Ba4As2Te (Cc), (100) surface by r2SCAN+rVV10 (remark: may be polar) => surface energy σ 0.69 J/m²
Ca₈Sn₂Te₉ (R3̄m) by r2SCANh => computed energy gap 0.65 eV
Li₃Al₃SiTe₄Se₄ (P2) by derived from HSE06, and from the study of doping limits (r2SCAN+rVV10, against HSE06's band edges) => doping-limit window width 0.72 eV
Cu₃PSe₃S (Cm) by DFT-HSE06 => computed energy gap 1.48 eV
double perovskite Ba₂ScNbO₆ (Fm3̄m), ion: H, by: interstitial, directions: 3 by HSE06 (on a learned potential's structures, which DFT didn't relax again where its forces were small, with any size correction from that potential's own relaxations, and in HSE06's lattice) => E_m (H_i, 3D, HSE06) 0.46 eV
AlTa4S8 (P63/mmc) by DFT-r2SCAN => volume 17.9 Å³ per atom
Zn3Re4Si5O6N10 (R3m) by DFT-PBEsol => modulus of rigidity (G) 143 GPa, Young's modulus (Y) 365 GPa
LuPt₃Be₂ (P6/mmm) by DFT-r2SCAN => D_calc 14.74 g cm⁻³, E_hull (compound itself excluded from the hull) -24 meV atom⁻¹, cohesive energy (E_coh) 5.84 eV per atom, DOS at the Fermi level 0.22 per eV per atom
Sr₂BeSb₂ (I4̄2d), (101) slab by r2SCAN+rVV10 => surface energy σ 0.75 J/m²
RbLiO (Pnma) by G₀W₀@r2SCAN => computed fundamental band gap from G₀W₀ 4.83 eV
Y2Te2S (R-3m) by rev-vdW-DF2 => D_calc 5.19 g cm⁻³, E_hull (compound itself excluded from the hull) 123 meV atom⁻¹
Si₄N₅ (R3̄) by DFT-r2SCAN => modulus of rigidity (G) 112 GPa, Young's modulus (Y) 284 GPa
NbGeSb (P4/nmm) by DFT-r2SCAN => D_calc 8.32 g cm⁻³, cohesive energy (E_coh) 4.66 eV per atom, DOS at the Fermi level 0.23 per eV per atom
Ra₂MgH₂S₂ (P4̄m2) by DFT-HSE06 => ΔH_f -1.20 eV per atom
Ba₂₄In₁₅AsP₃₂ (P1) by HSEsol => D_calc 4.80 g cm⁻³
CuAs₂O₄ (copper(II) metaarsenite) (P4₂/mbc) by r2SCAN+U+rVV10 => magnetic moment 0.14 μB per atom; vs observed: saturation moment per atom = 0.15 μB (tetragonal trippkeite (schafarzikite type), 1.85 K, SQUID magnetization)
AgZn2BSe4 (I-42m), Se vacancy by the study of a defect in DD-RSH-CAM (with r2SCAN's lattice and size correction) => donor level below the CBM (DD-RSH-CAM) 1.54 eV, DD-RSH-CAM acceptor ionisation energy of the defect, measured from the valence band edge 2.02 eV, distance of the deepest anion-vacancy transition level from the closest band edge in DD-RSH-CAM 1.15 eV
SrBe₂WN₄ (P31c), (0001) slab by DFT-r2SCAN => surface energy σ 0.61 J/m²
SnGe₃S₆ (P2₁) by DFT-r2SCAN => magnetic moment 0.00 μB per atom
TlMg₃Cd₄Zn₈Se₁₆ (P4̄2m) by HSEsol => magnetic moment 0.00 μB per atom
K3Pd8Hg (Cm), interstitial H by DFT-r2SCAN => E_b of one added H atom 0.63 eV, excess volume of the cell with one added H atom over the pristine cell 5.7 Å^3, Δμ_tot of the cell upon incorporation of a single H atom -0.39 Bohr magnetons
CaMn₂P₂ (P3̄m1), (011̄2) slab by DFT-r2SCAN => surface energy σ 1.22 J/m²
Cd₆ZnSb₂Te₄ (P2₁/c) by r2SCAN+rVV10 => volume 31.7 Å³ per atom
PbPtSnO₆ (P4₂nm), (211) slab by r2SCAN+rVV10 (remark: may be polar) => surface energy σ 1.66 J/m²